DFT results

crystal	symmetry	system	lab value	method	average volume per atom [Å3/atom]
bismuth sulfide (Bi2S3)	#166	-	Bi2S3 (Pnma): volume = 25.11 Å³/atom (diffraction)	r²SCAN+rVV10	26.2
Sn7Cu2Ca6	#12	-	volume = 26.78 Å³/atom (293 K, diffraction)	r2SCAN	26.6
Ti2CN	#166	-	-	PBEsol	9.6
silicon tetrafluoride (SiF4)	#217	-	volume = 15.83 Å³/atom (diffraction)	r²SCAN+rVV10	14.4
Sn4In2NiY2	#65	-	-	r2SCAN	24.1
YAg4Cd8	I4/mmm	-	-	r²SCAN+rVV10	20.2
atokite (SnPd3)	-	-	volume = 15.61 Å³/atom (diffraction)	r2SCAN	16.0
MgPd2In3	Fd-3m	-	-	r2SCAN	19.3
Nb3InO9	#15	-	-	r²SCAN+rVV10	17.3
CuGdO2	#166	-	-	r²SCAN+U	16.1
Ca3RhSb2	Pnma	-	-	r²SCAN+rVV10	27.1
IrMoTi3	#63	-	-	r2SCAN	15.6
NpAsTe	#11	-	-	r²SCAN+rVV10	26.0
MnFe8	R-3	-	-	r2SCAN	12.1
Fe5(PO4)4	P-1	-	-	r2SCAN	11.5
In3HfMg2	#123	-	-	r2SCAN	22.1
NiCoSi	#62	treated as non-magnetic	-	r2SCAN	10.4
palladium sulfide (PdS)	#166	-	PdS (P42/m): volume = 17.07 Å³/atom (diffraction)	vdW-DF-cx	17.0
Ga2Si2O7	#15	-	-	r2SCAN	11.0
SrSiN2	P21/c	-	volume = 13.81 Å³/atom (diffraction)	HSE06	13.8
LiRh2Bi	Fm-3m	-	-	r2SCAN	15.6
PdIn6Sn2	Amm2	-	-	r2SCAN	24.9
actinium oxide (Ac2O3)	#164	-	volume = 18.16 Å³/atom (diffraction)	r2SCAN	18.4
CuZr	#8	-	-	r2SCAN	17.4